Formula  Space group  System  Theory  Result  expt.
CSe₂  P4₂/mnm, No. 136  -  LDA  calculated smallest direct gap 1.981 eV  -
PbSrInSbO₆  F4̄3m, No. 216  -  r2SCAN  calculated smallest direct gap 2.197 eV  -
Sr₄N₂HCl  R3̄m, No. 166  -  evGW0@r2SCAN  calculated smallest direct gap 2.995 eV  -
BaSrAg2P2  P-3m1  -  HSE06  calculated smallest direct gap 1.030 eV  -
C7H5Br2NO2  P-1  -3% uniaxial strain along [001], other dimensions held  optB86b-vdW  calculated smallest direct gap 2.705 eV  -
Sr2CdO3  I4/mmm  -  HSE06  calculated smallest direct gap 3.193 eV  -
LaGaO₃  Imma, No. 74  -  WC  calculated smallest direct gap 3.455 eV  LaGaO3 (Pnma): band gap = 4.4 eV
C₆H₃Cl₃  C2/c, No. 15  -  evGW@r2SCAN  calculated smallest direct gap 7.026 eV  -
CuHg₂AlTe₄  Pmn2₁, No. 31  -  PBEsol0  calculated smallest direct gap 1.508 eV; median energy of the optical transitions 4.854 eV  -
15R-ZnS  R3m, No. 160  +1.5% axial strain along [0001] at fixed cross-section  HSE06  calculated smallest direct gap 3.246 eV; hole mass (harmonic mean over directions) 0.479 m_e; energy relative to the unstrained cell 1.651 meV/atom; uniaxial stress, positive in tension 1.664 GPa  unstrained ZnS (phase not stated): hole mass = 0.57 m_e (average weighted mass); unstrained ZnS (β, F-43m): band gap = 3.66 eV
2H-YCuO₂  -  under biaxial strain of +2.4% in the (101̄0) plane  optB88-vdW  calculated smallest direct gap 2.625 eV  -
brookite (TiO₂)  -  shear strain of +5.4% between the [001] and [100] directions  RS-DDH  calculated smallest direct gap 3.694 eV  unstrained TiO2 (brookite, Pbca): band gap = 3.2 eV (approximate)
LiNbO3-type ZnSnO₃  R3c, No. 161  under biaxial strain of +0.75% in the (112̄0) plane  PBEsol  calculated smallest direct gap 1.122 eV  unstrained ZnSnO3 (R3c): band gap = 3.4 eV
Hf₄ZrS₁₀  C2/m, No. 12  -  LDA  calculated smallest direct gap 0.844 eV  -
MgSnSSe  P6₃mc, No. 186  with the lattice vectors of CdSnSSe  HSE06  calculated smallest direct gap 2.304 eV; median energy of the optical transitions 5.075 eV  -
CdSn2ZnO4  Imm2  on the lattice of MgSn2ZnO4  GW (G₀W₀@HSE06)  calculated smallest direct gap 2.117 eV  -
CdGeO₃  R3̄c, No. 167  pressurized to 20 GPa  rSCAN  calculated smallest direct gap 2.608 eV  -
PdS₂Br₆  P1̄, No. 2  pressurized to 4 GPa  B1WC  calculated smallest direct gap 1.933 eV  -
H₂Cd₂O₃  P3̄m1, No. 164  -  QSGW  calculated smallest direct gap 3.156 eV  -
Cs₃SF  Pm3̄m, No. 221  with the lattice vectors of Rb₃SF  GW (G₀W₀@r2SCAN)  calculated smallest direct gap 4.413 eV  -
AgAuGa₂S₄  P222₁, No. 17  -  r2SCAN0  calculated smallest direct gap 2.387 eV  -
AgYPo2  R-3m  -  PBEsol  calculated smallest direct gap 0.893 eV  -
AsOF  Cc, No. 9  -  HSE06+D3  calculated smallest direct gap 5.622 eV; hole mass (harmonic mean over directions) 1.629 m_e  -
Rb₂TaNbO₆  Imm2, No. 44  shear strain of +3.38% between the [010] and [100] directions  HSE06  calculated smallest direct gap 3.841 eV; energy relative to the unstrained cell 5.116 meV/atom; shear stress 3.588 GPa  -
ScHfNO₂  I2₁2₁2₁, No. 24  under biaxial strain of +2% in the (001) plane  HSE06  calculated smallest direct gap 3.766 eV; hole mass (harmonic mean over directions) 0.904 m_e; energy relative to the unstrained cell 12.56 meV/atom; mean in-plane stress, positive in tension 8.389 GPa  -
Sc2GaAlN4  I-4  +3% uniaxial strain along [110]  DSH  calculated smallest direct gap 4.863 eV  -
Zn₂Cd₂SSe₂Te  Amm2, No. 38  -  HSE06  calculated smallest direct gap 1.346 eV; hole mass (harmonic mean over directions) 0.274 m_e  -
2H-WSe₂  -  shear strain of +3.38% between the [11̄00] and [112̄0] directions  LDA  calculated smallest direct gap 1.614 eV  unstrained WSe2 (2H, P63/mmc): smallest direct gap = 1.78 eV (single crystal, 117 K, A exciton series limit, n = 2 to 5, thickness above 200 nm, exciton absorption series)
BaSnF₆  Fm3̄m, No. 225  under biaxial strain of +1.6% in the (111) plane, other dimensions fixed  HSE06  calculated smallest direct gap 7.998 eV; energy relative to the unstrained cell 2.397 meV/atom; mean in-plane stress, positive in tension 1.315 GPa  -
InB₄PSb₄  I4̄, No. 82  -  PBEsol+D3  calculated smallest direct gap 1.183 eV  -
C₄S₆  P2₁/c, No. 14  under biaxial strain of -1% in the (010) plane  HSE06+D3  calculated smallest direct gap 2.543 eV; energy relative to the unstrained cell 0.162 meV/atom; mean in-plane stress, positive in tension -0.075 GPa  -
KSnSb  P6₃mc, No. 186  -  PBEsol  calculated smallest direct gap 0.375 eV  -